Calculations on As2 Ge2 Te5 [P3m1, no. 156] with revTPSS yield an electronic DOS in a window of about ±0.4 eV centered on the Fermi energy of 0.294 states/eV per atom.
Calculations on Ge1 Si2 [P-3m1, no. 164] with DFT-PBE yield an average volume per atom of 21 Å³/atom.
When Bi2 Ge1 Te4 (R-3m) is measured, the volume is 29.61 Å³/atom (diffraction). With rVV10, we obtain for Bi2 Ge1 Te4 [R-3m, no. 166] an average volume per atom of 34 Å³/atom.
With DFT (LDA), we obtain for K1 La1 O6 Ru2 [P4/mmm, no. 123] a calculated E_gap of 0.0 eV.
Calculations on an isolated sheet of bismuth telluride iodide with DFT (LDA) yield a calculated E_gap of 1.6 eV.
With PET-OMAD-S (machine-learned potential), we obtain for hexagonal tantalum diboride a wavenumber of the lowest-lying optical phonon at the Brillouin zone centre (negative if imaginary) of 389.0 1/cm.
Calculations on Co2 Fe3 Ni7 [Pmm2, no. 25] with MACE-MPA-0 (machine-learned potential) yield a B_0 of 200 GPa.
With PBE+D3(BJ), we obtain for Au1 Ga1 S1 Se1 [R3m, no. 160] an enthalpy of formation of -0.1 eV atom⁻¹.
Calculations on H2O [P42nm] (+2.4% uniaxial strain along [001]) with GLLB-SC (remark: doubtful) yield a hole eff. mass (directional harmonic avg.) of 3.148 m₀.
Calculations on Fe1 Li2 O2 [P-3m1, no. 164] with CHGNet 0.3.0 (machine-learned potential) (remark: without LO-TO splitting) yield a maximum zone-center phonon frequency (no LO-TO splitting) of 462 1/cm.
Calculations on As4 C1 Zr4 [I4/mmm, no. 139] (-3.6% isotropic strain within the (001) plane) with DFT-PBEsol yield an ε_⊥ (normal to the (001) plane) of 4.726 %.
Calculations on Li2AgAl3O6 [C2/m] (-1.6% biaxial strain in the (001) plane) with DFT-PBE yield a cell length a of 10.49 Å, a lattice parameter b of 2.828 Å, a lattice parameter c of 8.672 Å, a ρ_calc of 4.441 g/cm3, a mean distance to the closest neighbouring atom of 1.989 Å and a minimum first-shell coordination distance d_min of Al of 1.871 Å.